Computed values

cubic MgCr2Se4 (space group Fd-3m, #227); r²SCAN; mean atomic volume: 22 Å³/atom
GaAlSb2 (space group R3m); r2SCAN+rVV10; ΔHf: -0.2 eV/atom
sulvanite-type Cu3TaS4 (space group P-43m), (100) surface; r²SCAN; ionisation potential from a semi-local functional: 4.74 eV; CBM depth below vacuum (semi-local functional): 2.62 eV
TiS2 (space group I41md), no spin; r2SCANh; calculated VBM–CBM gap: 0.5 eV [lab value: TiS2 (P-3m1): band gap = 0.3 eV (give or take 0.1, an indirect gap, at an unstated temperature, by angle-resolved photoemission, on a nearly stoichiometric sample)]
monoclinic CdAs4 (space group P2_1/c, #14); r2SCAN+rVV10; ΔHf: -0.1 eV/atom
defect chalcopyrite HgGa2S4, (103) surface; r²SCAN; surface energy: 0.5 J/m²
monoclinic Na2Ge3P3 (space group C2/m, #12); r²SCAN; mean atomic volume: 23 Å³/atom
ScTa5C5 (space group C2/m), (010) surface; RPBE; DFT-RPBE adsorption energy E_ads of O: -1.238 eV
CuGa2AsSe2 (space group I-4m2); r2SCAN+rVV10; crystal elongation from the Wulff construction: 1; flatness of the crystal's equilibrium form: 1.42; proportion of the equilibrium particle surface occupied by the dominant facet type: 50 %; surface energy weighted by Wulff facet area fractions: 0.63 J/m²; nanoparticle formation energy (size 5 nm): -0.393 eV/atom; ECS sphericity: 0.899
orthorhombic La2Al2Sn (space group Cmcm, #63); r²SCAN; ΔHf: -0.7 eV/atom
LiHgAsO4 (space group Pnma), (100) surface, against: GaAs; band alignment (HSE06, as a correction to r2SCAN+rVV10); ΔEc relative to GaAs (HSE06, most stable surface): -1.05 eV; hole barrier height Φh from GaAs (HSE06, most stable facet): 2.09 eV; minimum band offset relative to GaAs (HSE06): -1.05 eV
akimotoite (MgSiO3) (space group R-3, #148), (2-1-13) surface; r²SCAN; surface energy: 1.3 J/m²